{"compound": "B4N3P", "space_group": "Cm", "method": "GGA-PBEsol", "wavenumber of the lowest-lying optical phonon at the Brillouin zone centre (negative if imaginary) [cm-1]": 301.5}
{"compound": "Sr2RuRhFe2Si4", "space_group": "C222", "method": "HSE", "D(E) averaged from about 0.2 eV below to about 0.2 eV above EF [states/eV per atom]": 0.360}
{"compound": "Nb2GaC MAX phase", "space_group": "P63/mmc", "method": "PET-OMat-S (machine-learned potential)", "wavenumber of the lowest-lying optical phonon at the Brillouin zone centre (negative if imaginary) [cm-1]": 79.08}
{"compound": "yttrium lutetium copper oxide YLuCuO2", "space_group": "I4mm", "method": "GGA-PBEsol", "bulk modulus K [GPa]": 85}
{"compound": "ordered Zr0.5Ti0.5VSi", "space_group": "P4mm", "method": "GGA-PBEsol", "V/N [Å^3/atom]": 15}
{"compound": "CrB-type TiB", "measured": "TiB (Pnma): volume 10.67 Å³/atom (diffraction)", "method": "r²SCAN", "V/N [Å^3/atom]": 11}
{"compound": "Co2Fe3", "space_group": "C2/m", "method": "r²SCAN", "bulk modulus K [GPa]": 196}
{"compound": "yttrium scandium indium nitride YSc2InN4", "space_group": "P4/mmm", "method": "GGA-PBEsol", "wavenumber of the lowest-lying optical phonon at the Brillouin zone centre (negative if imaginary) [cm-1]": -49.87}
{"compound": "W-Rh-Ag compound W2RhAg", "space_group": "I4/mmm", "method": "vdW-DF-cx", "V/N [Å^3/atom]": 15}
{"compound": "TlGe2Sb", "space_group": "I-42d", "method": "HSE", "calculated band gap [eV]": 0.0}
{"compound": "Ta-Mn-Rh compound Ta3MnRh4", "space_group": "I4/mmm", "method": "HSE12s", "V/N [Å^3/atom]": 15}
{"compound": "AlZr4InC2", "space_group": "P-6m2", "method": "HSE", "wavenumber of the lowest-lying optical phonon at the Brillouin zone centre (negative if imaginary) [cm-1]": 67.04}
{"compound": "Si2CGe", "space_group": "P3m1", "system": "+0.8% biaxial strain in the (0001) plane", "method": "PET-OMat-S (machine-learned potential)", "V/N [Å^3/atom]": 15}
{"compound": "In2Al3GaAs4P2", "space_group": "Cm", "method": "GGA-PBEsol", "V/N [Å^3/atom]": 24}
{"compound": "ordered NbGa0.5Al1.5", "space_group": "R-3m", "system": "P = 6 GPa", "method": "r²SCAN", "D(E) averaged from about 0.2 eV below to about 0.2 eV above EF [states/eV per atom]": 0.521}
{"compound": "RuAl2", "space_group": "Fddd", "system": "at 4 GPa", "method": "revTPSS", "V/N [Å^3/atom]": 13}